Calculated properties

We ran WC on pyrite-type ZnS₂ and found that its atomic volume is 17.0 Å3/atom.
Experiment gives unstrained AgSbS2 (C2/c) a volume of 23.17 Å³/atom (diffraction). We ran PET-OMat-S (machine-learned potential) on AgSbS₂ in Pmmm (+0.8% biaxial strain parallel to (001)) and found that its atomic volume is 25.5 Å3/atom.
We ran LDA on SiSn in F-43m and found that its theoretical minimum direct band gap is 0.193 eV.
We ran PET-OMAD-S (machine-learned potential) on Ba₃Si₂ in P4₃2₁2 and found that its formation enthalpy is -0.41 eV/atom.
When Cd2InSbO2 in I4/mmm is calculated with PBE, the DOS near EF (about ±0.2 eV) is 0.137 states/eV per atom.
When wurtzite CdS in P63mc (+3% uniaxial strain along [11-20]) is calculated with AM05, the elastic strain energy is 3.392 meV atom⁻¹ and the uniaxial normal stress (compression negative) is 1.535 GPa.
When ordered Sc₀.₅In₀.₅N in R-3m is calculated with MACE-MPA-0 (machine-learned potential), the minimum optical phonon frequency ω_min at the Γ point (imaginary modes negative) is 93.11 cm⁻¹.
We ran r2SCAN on ordered Ta₀.₅Nb₀.₅Se₄ in P422 (remark: doubtful: it includes the strain energy of another functional's geometry) and found that its formation enthalpy is -0.57 eV/atom.